Simulation summary

BaY2MnO5 [I4/mcm, no. 140] by PBE+U -> cell parameter a 6.607 Å, c-axis length 11.77 Å
TiBiFe2O6 [R3], at 12 GPa by DFT-PBE -> cell parameter a 5.253 Å, c-axis length 13.71 Å, volumetric mass density 7.062 g/cm^3, mean nearest-neighbour distance 1.975 Å, shortest Fe nearest-neighbour distance 1.946 Å, longest Fe–neighbour distance in the first coordination sphere 2.112 Å
Sn2GeSi [R3m] by DFT-PBEsol -> cell parameter a 4.278 Å, c-axis length 20.95 Å, volumetric mass density 5.073 g/cm^3, mean nearest-neighbour distance 2.510 Å
CaCdSn2 [P4/mmm] by DFT-PBE -> cell parameter a 4.790 Å, c-axis length 4.572 Å, volumetric mass density 6.172 g/cm^3, mean nearest-neighbour distance 3.311 Å, shortest Ca nearest-neighbour distance 3.311 Å, longest Ca–neighbour distance in the first coordination sphere 3.387 Å
ZrTiSi4 [Pmmn], +1% biaxial strain in the (010) plane by DFT (r2SCAN) -> cell parameter a 3.642 Å, unit-cell parameter b 3.597 Å, c-axis length 14.40 Å, volumetric mass density 4.427 g/cm^3, mean nearest-neighbour distance 2.535 Å, shortest Si nearest-neighbour distance 2.380 Å
AuNiSn2 [P-6m2] by DFT-PBE -> cell parameter a 4.159 Å, c-axis length 10.89 Å, volumetric mass density 10.04 g/cm^3, mean nearest-neighbour distance 2.641 Å, shortest Au nearest-neighbour distance 2.686 Å, longest Au–neighbour distance in the first coordination sphere 3.057 Å
Cu2HgSiTe4 [Fmm2] by DFT (r2SCAN) -> cell parameter a 8.702 Å, unit-cell parameter b 8.703 Å, c-axis length 11.84 Å, volumetric mass density 6.417 g/cm^3, mean nearest-neighbour distance 2.596 Å; vs observed: Cu2HgSiTe4 (stannite, I-42m): density = 6.551 g/cm³ (300 K, X-ray)
Mg2LaNi9 [R-3m], +1% biaxial strain in the (0001) plane by DFT-PBEsol -> cell parameter a 4.882 Å, c-axis length 23.28 Å, volumetric mass density 7.420 g/cm^3, mean nearest-neighbour distance 2.484 Å, shortest Ni nearest-neighbour distance 2.368 Å, longest Ni–neighbour distance in the first coordination sphere 2.459 Å; vs observed: unstrained Mg2LaNi9 (R-3m): a = 4.924, c = 23.875 Å (single crystal XRD), density = 7.11 g/cm³
BaSnO2 [P4mm, no. 99], -2.25% biaxial strain in the (001) plane by DFT-PBE -> cell parameter a 4.177 Å, volumetric mass density 6.072 g/cm^3, mean nearest-neighbour distance 2.320 Å, shortest Sn nearest-neighbour distance 2.223 Å, longest Sn–neighbour distance in the first coordination sphere 2.223 Å, out-of-plane strain normal to (001) 6.274 %
ilmenite LiNbO3, +1.2% biaxial strain in the (0001) plane by DFT-PBEsol -> cell parameter a 5.257 Å, c-axis length 14.13 Å, volumetric mass density 4.355 g/cm^3, mean nearest-neighbour distance 1.948 Å, shortest O nearest-neighbour distance 1.892 Å, longest O–neighbour distance in the first coordination sphere 2.253 Å; vs observed: unstrained LiNbO3 (R-3): a = 5.212, c = 14.356 Å (powder, Powder X-ray Rietveld refinement); unstrained LiNbO3 (R3c): density = 4.64 g/cm³ (298 K)
KSe4Cl [F-43m, no. 216], at 4.5 GPa by DFT-PBE -> cell parameter a 9.419 Å, volumetric mass density 3.103 g/cm^3, mean nearest-neighbour distance 2.660 Å, avg. 1NN shell distance (Se site) 2.420 Å
ZrS2 [P2_1/c, no. 14] by PBE+D3(BJ) -> cell parameter a 6.012 Å, unit-cell parameter b 6.401 Å, c-axis length 6.221 Å, volumetric mass density 4.360 g/cm^3, mean nearest-neighbour distance 2.538 Å, conventional unit cell angle β 98.71 °; vs observed: ZrS2 (hexagonal, P-3m1): density = 3.87 g/cm³
AsF5 [I4/m], +1.6% biaxial strain in the (001) plane by PBE+D3(BJ) (remark: doubtful) -> cell parameter a 6.639 Å
CuGaS2 [R-3m, no. 166] by DFT (r2SCAN) -> cell parameter a 3.527 Å, c-axis length 17.40 Å, volumetric mass density 5.248 g/cm^3, mean nearest-neighbour distance 2.494 Å, shortest Ga nearest-neighbour distance 2.488 Å, longest Ga–neighbour distance in the first coordination sphere 2.488 Å; vs observed: CuGaS2 (I-42d): density = 4.369 g/cm³ (single crystal)
BAl5N5P [P3m1, no. 156], +0.8% uniaxial strain along [0001] by DFT (LDA) -> cell parameter a 3.103 Å, c-axis length 15.30 Å, volumetric mass density 3.212 g/cm^3, mean nearest-neighbour distance 1.841 Å, shortest B nearest-neighbour distance 1.584 Å, longest B–neighbour distance in the first coordination sphere 1.584 Å
Li6CoCl8 [Fm-3m, no. 225] by DFT-PBEsol -> cell parameter a 10.14 Å, volumetric mass density 2.450 g/cm^3, mean nearest-neighbour distance 2.476 Å, shortest Li nearest-neighbour distance 2.534 Å, longest Li–neighbour distance in the first coordination sphere 2.537 Å; vs observed: a = 10.258 Å (powder, diffraction)
Si3N4 [P6_3/m, no. 176], at 15 GPa, started as P63/m by DFT (r2SCAN) -> cell parameter a 7.465 Å, c-axis length 2.858 Å, volumetric mass density 3.378 g/cm^3, mean nearest-neighbour distance 1.702 Å, minimum Si–neighbor distance d_min 1.700 Å; vs observed: Si3N4 (β, P63/m) at ambient pressure: a = 7.618, c = 2.915 Å, density = 3.187 g/cm³ (calculated from lattice constants)
Ag2Cu3InSn2 [Pm] by DFT-PBE -> cell parameter a 5.172 Å, unit-cell parameter b 4.396 Å, c-axis length 6.737 Å, volumetric mass density 8.378 g/cm^3, mean nearest-neighbour distance 2.706 Å, conventional unit cell angle β 101.0 °
Hf4S2Se3Te3 [P3m1, no. 156] by PBE+D3(BJ) -> cell parameter a 3.744 Å, c-axis length 24.96 Å, volumetric mass density 7.663 g/cm^3, mean nearest-neighbour distance 2.672 Å, shortest Hf nearest-neighbour distance 2.527 Å, longest Hf–neighbour distance in the first coordination sphere 2.876 Å
TlVO3 [Pbcm, no. 57] by DFT-PBEsol -> cell parameter a 5.170 Å, unit-cell parameter b 10.95 Å, c-axis length 5.760 Å, volumetric mass density 6.177 g/cm^3, mean nearest-neighbour distance 1.906 Å; vs observed: a = 5.16, b = 11.22, c = 5.73 Å (X-ray diffraction, on the paper's own axes), density = 6.09 g/cm³ (290 K)
Pt2Si [P6_3/mmc, no. 194], at 20 GPa by DFT (r2SCAN) -> cell parameter a 4.062 Å, c-axis length 5.716 Å, volumetric mass density 17.00 g/cm^3, mean nearest-neighbour distance 2.479 Å; vs observed: Pt2Si (α, ZrH2 type, I4/mmm) at ambient pressure: density = 15.196 g/cm³ (at 34 at.% Si, X-ray density)
Ga5AlAs6 [Cm], +1% biaxial strain in the (001) plane by DFT (r2SCAN) -> cell parameter a 15.03 Å, unit-cell parameter b 4.038 Å, c-axis length 9.494 Å, volumetric mass density 4.949 g/cm^3, mean nearest-neighbour distance 2.457 Å, shortest Ga nearest-neighbour distance 2.449 Å
WMoS2Te2 [P3m1, no. 156], -0.75% biaxial strain in the (0001) plane by PBE+D3(BJ) -> cell parameter a 3.295 Å, c-axis length 12.99 Å, volumetric mass density 8.142 g/cm^3, mean nearest-neighbour distance 2.514 Å, shortest Mo nearest-neighbour distance 2.414 Å, longest Mo–neighbour distance in the first coordination sphere 2.704 Å
PbSi5N8 [R-3m, no. 166], -0.75% biaxial strain in the (0001) plane by DFT-PBE -> cell parameter a 5.658 Å, c-axis length 14.43 Å, volumetric mass density 5.724 g/cm^3, mean nearest-neighbour distance 1.865 Å, shortest N nearest-neighbour distance 1.782 Å, longest N–neighbour distance in the first coordination sphere 2.144 Å
TiNbCo6 [P-6m2, no. 187] by DFT-PBEsol -> cell parameter a 5.058 Å, c-axis length 4.064 Å, volumetric mass density 9.117 g/cm^3, mean nearest-neighbour distance 2.438 Å, shortest Ti nearest-neighbour distance 2.530 Å, longest Ti–neighbour distance in the first coordination sphere 2.538 Å
VGeSi [F222, no. 22], +0.8% biaxial strain in the (010) plane by DFT-PBE -> cell parameter a 4.722 Å, unit-cell parameter b 8.237 Å, c-axis length 8.614 Å, volumetric mass density 6.013 g/cm^3, mean nearest-neighbour distance 2.542 Å, shortest Ge nearest-neighbour distance 2.534 Å
KCaCO3F [P-6m2, no. 187] by DFT (r2SCAN) -> cell parameter a 5.086 Å, c-axis length 4.468 Å, volumetric mass density 2.624 g/cm^3, mean nearest-neighbour distance 1.772 Å, shortest K nearest-neighbour distance 2.775 Å, longest K–neighbour distance in the first coordination sphere 2.936 Å; vs observed: a = 5.097, c = 4.455 Å
K2PdNi3O6 [C2/m] by PBE+U -> cell parameter a 10.46 Å, unit-cell parameter b 6.079 Å, c-axis length 7.076 Å, conventional unit cell angle β 119.4 °
Ti3Ru2Al3 [Pmm2, no. 25] by DFT-PBE -> cell parameter a 3.176 Å, unit-cell parameter b 4.344 Å, c-axis length 8.730 Å, volumetric mass density 5.882 g/cm^3, mean nearest-neighbour distance 2.624 Å, shortest Al nearest-neighbour distance 2.549 Å
RuNiGe2 [P2_1, no. 4], -3% biaxial strain in the (010) plane by DFT-PBE -> cell parameter a 4.613 Å, unit-cell parameter b 5.043 Å, c-axis length 4.667 Å, volumetric mass density 9.329 g/cm^3, mean nearest-neighbour distance 2.412 Å, shortest Ru nearest-neighbour distance 2.428 Å
Ni3Sn2Bi2 [Cm, no. 8], at 9 GPa by DFT-PBEsol -> cell parameter a 12.10 Å, unit-cell parameter b 4.023 Å, c-axis length 5.245 Å, volumetric mass density 11.21 g/cm^3, mean nearest-neighbour distance 2.561 Å
WMo3N4 [C2/m, no. 12], +3% uniaxial strain along [010] by DFT (r2SCAN) -> cell parameter a 12.33 Å, unit-cell parameter b 2.939 Å, c-axis length 4.911 Å, volumetric mass density 10.73 g/cm^3, mean nearest-neighbour distance 2.165 Å, shortest N nearest-neighbour distance 2.154 Å